Simulation summary

| compound | space group | case | theory | remark | V/N [Å³ per atom] | observed |
|---|---|---|---|---|---|---|
| MnGa2O4 | Fd-3m | - | GGA-PBE | - | 11 | - |
| tetragonal Zr2N2O | I4/mmm, No. 139 | - | r²SCAN | - | 18 | - |
| orthorhombic Pd2Ge | Pnma, No. 62 | - | PET-OMat-S (machine-learned potential) | doubtful: it relaxed to a cell whose proportions differ from the given one's by over 8% | 16 | - |
| tetragonal GaAl2 | I4/mmm, No. 139 | - | GGA-PBEsol | - | 17 | - |
| Ti2NbMoN4 | P3m1 | - | GGA-PBE | - | 10 | - |
| tetragonal TaNbSe5 | I4mm, No. 107 | under an applied pressure of 8 GPa | MACE-MPA-0 (machine-learned potential) | - | 26 | - |
| simple cubic tin | - | relaxed from Pm-3m | GFN1-xTB (tight binding) | - | 24 | Sn (I41/amd): volume 27.05 Å³/atom (diffraction) |
| tetragonal CsCr4O8 | I4/m, No. 87 | - | PBE+U | - | 12 | - |